Q: What does PBEsol give for the Sc2VC2(010) surface (space group C2/c) (14.5 Å film)?
A: The E_surf is 2.2 J m-2.

Q: What does PBEsol give for Ta5Pd2 (space group I4/mmm)?
A: The density of states within about 0.4 eV of the Fermi energy is 0.842 states/eV per atom.

Q: What does PET-MAD-S 1.6 (machine-learned potential) give for Ba3In2As4 (space group C2/m)?
A: The compression modulus is 32 GPa.

Q: What does LDA give for the (100) surface of BaMgBiH (space group P4/nmm) (7.1 Å film) (remark: doubtful: it includes the strain energy of another functional's geometry)?
A: The E_surf is 0.7 J m-2.

Q: What does HSE06 give for ordered SrCuSc0.25Al0.75N (space group I4mm)?
A: The calculated electronic band gap is 0.0 eV.

Task: estimate the PBEsol result for Zr6GaBi2 (space group P-62m).
Answer: compression modulus 112 GPa

Q: What does PET-OMat-S+D3(BJ) (machine-learned potential) give for gamma′-gallium(II) selenide (space group R-3m)?
A: The compression modulus is 31 GPa.
In the lab, GaSe (P-6m2) shows a bulk modulus of 34 GPa (give or take 2, by compression).

Q: What does HSE06 give for the molybdenum diarsenide(010) surface (space group C2/m) (6.6 Å film)?
A: The work function Φ is 4.6 eV.